DFT results

| Formula | Space group | System | Method | Remark | Result | measured |
|---|---|---|---|---|---|---|
| Li$_4$CuZnSi$_2$ | P-4m2 | - | r2SCAN, from the optical spectrum | - | ω$_p$,intra 5.49 eV | - |
| InAl3Sb4 | P3m1 | carriers: holes | PBEsol, with the gap widened to HSE06's | - | optical dielectric constant ε$_∞$ with the gap opened to match HSE06 11.5; static relative permittivity ε$_r$ with the bandgap opened to match HSE06 12.9 | - |
| TiTaCoNi | F-43m | - | r2SCAN meta-GGA | - | volume 14 A^3/atom | - |
| CdP | Pbca | temperature: 900, bands: hse06, carriers: electrons, doping: 19 | phonons at Γ and the response to a field (r2SCAN+rVV10) | - | zero-frequency dielectric constant ε(0) given to AMSET 22.0; effective polar optical phonon energy ħω_po 19 meV | - |
| ZrSeS | P3m1 | - | r2SCAN+rVV10 | - | smallest principal value of the conduction-band effective mass tensor 0.51 mₑ; maximum directional electron effective mass 1.89 mₑ; splitting between the lowest and next conduction bands at the conduction band minimum 2.27 eV; smallest splitting between the lowest and next conduction bands near the conduction band minimum 2.08 eV; splitting between the spin-up and spin-down conduction band minima 0.00 eV; hole effective mass in the lightest direction 0.58 mₑ | - |
| CdZnGe2AsP3 | P1 | (1-10) surface | r2SCAN meta-GGA | - | surface energy per unit area 0.8 J m⁻² | - |
| MoB$_2$Te$_4$ | P-6m2 | temperature: 300 | Boltzmann equation in r2SCAN+rVV10 | - | average κ$_{lat}$ (r2SCAN+vdW, 300 K) 35.7 W/m-K; 300 K lattice thermal conductivity (LTC) in the lowest-κ direction from r2SCAN Boltzmann transport calculations 1.32 W/m-K; κ$_{ph}$ anisotropy ratio (max/min, 300 K, r2SCAN-BTE) 40.13; average frequency-normalised phonon linewidth at 300 K (Boltzmann transport, r2SCAN) 0.33 %; Wigner coherence term as a fraction of the total lattice thermal conductivity at 300 K (r2SCAN, Boltzmann transport) 0.09 % | - |
| KNaScInO$_4$ | R3m | wavelength: 248, thickness: 2000, diameter: 50, bias: 3, gap: HSE06, bands: semilocal | a photodiode's simulation (drift-diffusion, with HSE06's gap and AMSET on r2SCAN's bands) | - | PD bandwidth 4.24 GHz; QE at 248 nm 100 %; product of 3 dB bandwidth and QE 4.24 GHz; J$_{sat}$ 436.3 A/cm² | - |
| Mg3Al3N5 | R3m | - | r2SCAN meta-GGA | without LO-TO splitting | highest-frequency Γ mode without LO–TO splitting 821 cm-1 | - |
| RuONCl$_3$ | Cmcm | - | the Bethe-Salpeter equation for an X-ray absorption spectrum (on r2SCAN's bands) | - | X-ray absorption cross section at the first maximum of the oxygen K edge from the Bethe–Salpeter equation 6.84 Mb | - |
| Al$_4$SiCN$_4$ | Cmc2$_1$ | - | HSE06 hybrid DFT | - | calculated band-gap energy 4.6 eV | - |
| Cs4BeBiSb | R3m | - | r2SCAN+rVV10 | - | formation enthalpy -0.5 eV atom⁻¹ | - |
| BaLa$_2$GeSe$_2$ | P-3m1 | - | HSE06 hybrid DFT | - | calculated direct band gap 0.28 eV; D$_{calc}$ 5.59 g/cm³; energy above the convex hull of competing phases 29 meV atom⁻¹ | - |
| Tb$_2$MnO$_4$(PO$_4$) | I-4m2 | - | HSE06 hybrid DFT | 4f levels left out | calculated direct band gap 3.29 eV; calculated fundamental gap including spin–orbit effects 3.21 eV | - |
| TlRaO3 | Pm-3m | - | r2SCAN meta-GGA | - | magnetic moment 0.0 Bohr magnetons per atom | - |
| Si3F10 | C2 | - | an independent-particle absorption spectrum (r2SCAN, shifted to HSE06's gap) | - | calculated offset of the absorption edge above E$_g$ 0.00 eV; Δn at 589 nm 0.193; refractive index at 589 nm 1.36 | - |
| CdTe$_2$ | Pa-3 | - | r2SCAN meta-GGA | - | formation enthalpy -0.3 eV atom⁻¹ | - |
| Si3B4O12 | P1 | - | r2SCAN+rVV10 | - | D$_{calc}$ 2.40 g/cm³; energy of cohesion 6.61 eV atom⁻¹ | - |
| Ba2LuTaO6 | Fm-3m | - | PBE0 | - | magnetic moment 0.0 Bohr magnetons per atom | - |
| GaBO3 | P21 | - | HSEsol | - | volume 10 A^3/atom | GaBO3 (R-3c): volume 8.53 Å³/atom (100 K, diffraction) |
| orthorhombic Ga$_2$Se$_3$ | - | - | HSE06+D3 | - | calculated direct band gap 1.78 eV; calculated fundamental gap including spin–orbit effects 1.66 eV; D$_{calc}$ 5.25 g/cm³; energy above the convex hull of competing phases 8 meV atom⁻¹ | Ga2Se3 (phase not stated): band gap 2.0 eV; Ga2Se3 (α, sphalerite, F-43m): smallest direct gap 2.1 eV |
| NbZn2 | P63/mmc | (20-21) surface | r2SCAN meta-GGA | - | surface energy per unit area 2.0 J m⁻² | - |
| CrFeNi$_2$B$_4$ | Pmm2 | - | r2SCAN meta-GGA | - | bulk modulus B 269 GPa | - |
| MoRe$_2$Os | Pmm2 | (0 0 1)-oriented surface | r2SCAN meta-GGA | - | surface energy per unit area 3.0 J m⁻² | - |
| AgCuAl$_2$S$_4$ | I-42m | - | a thermal average over PBEsol's bands (fitted to HSE06's) | - | electron conductivity effective mass (HSE06) 0.262 mₑ | - |
| LiSr$_2$AgB$_2$S$_6$ | P2$_1$/c | - | r2SCAN meta-GGA | - | bulk modulus B 34 GPa | - |
| Sr$_2$PH | P2$_1$/c | - | a fit to the RPA's screening (on r2SCAN's bands) | - | inverse screening radius 1.19 Å⁻¹ | - |
| V3GeC2 | P63/mmc | - | r2SCAN meta-GGA | - | bulk modulus B 201 GPa | - |
| BaCa$_4$Ge$_2$N$_6$ | C2/m | - | HSE06 hybrid DFT | - | calculated direct band gap 3.26 eV | - |
| BaLa$_4$Si$_3$O$_{13}$ | P-6 | - | r2SCAN meta-GGA | - | D$_{calc}$ 5.38 g/cm³; energy above the convex hull of competing phases 6 meV atom⁻¹; energy of cohesion 6.81 eV atom⁻¹ | - |
| NbOI$_3$ | Cm | - | G0W0 with spin-orbit coupling | - | calculated band-gap energy 2.5 eV | - |
| Na$_2$Sr$_2$N | P-3m1 | (01-12)-oriented surface | r2SCAN meta-GGA | - | vacuum work function 2.5 eV | - |